Simulation summary

Formula, Symmetry, Method, Cell volume per atom [Å^3/atom], experimental value
SiO2, P6_522, non-SCC DFTB (tight binding), 17, SiO2 (P3221): volume 12.54 Å³/atom (diffraction)